## InGaAlAs₃ (112̄0) surface (P3m1), slab thickness = 8.2 Å
PBEsol+D3 results
remark: doubtful: it includes the strain energy of another functional's geometry
surface energy: 0.78 J/m2

## Cd₄SeTe₃ (R3m), Se-site P, 1 of 4 replaced
r2SCAN results
lattice constant a: 4.531 Å
lattice constant c: 44.92 Å
mean distance from the doped site to its 4 nearest neighbours: 2.529 Å
change in volume per atom: -1.000 %

## AgPS₃ (010) surface (C2/m), slab thickness = 13.5 Å
HSE06@PBE results
computed band gap: 2.60 eV

## AlH3 (Pnnm)
PBEsol results
volume: 9.5 Å³/atom
expt.: volume = 9.52 Å³/atom (293 K, diffraction)

## tetradymite-type Sb₂SeTe₂
PET-OMat-S+D3(BJ) (machine-learned potential) results
volume: 30.0 Å³/atom
expt.: volume = 30.32 Å³/atom (302 K, diffraction)

## Si₃Ge (010) surface (Cc), H-passivated thin film, t = 6.7 Å
PBE results
distance between the film's outermost nuclei other than H: 4.616 Å
shortest distance between two atoms other than H: 2.317 Å

## MgAu, (110) surface slab, thickness t ≈ 9 Å
PBE+D3 results
work function: 3.94 eV

## aluminium niobate (Pbcn), neutral Nb on the Al site, 48-atom supercell
r2SCAN results
mean outward shift of the defect site's first shell of neighbours: 0.124 Å
largest shift of a host atom: 0.254 Å

## C14 ZrMn₂ (P6₃/mmc)
PBEsol results
volume: 13.8 Å³/atom

## CuAu-ordered InGaSb2 (P-4m2)
r2SCAN results
highest zone-centre vibration of the computed cell: 201.0 cm⁻¹
energy of mixing from InSb and GaSb in the F-43m structure: 18.79 meV/atom

## Cd2As3P (C2)
PBEsol results
mean electron effective mass: 0.23 m_e

## Cs₅ClBr₄ (100) surface (I4/m), slab thickness = 22.6 Å
PBE results
ionization energy: 5.16 eV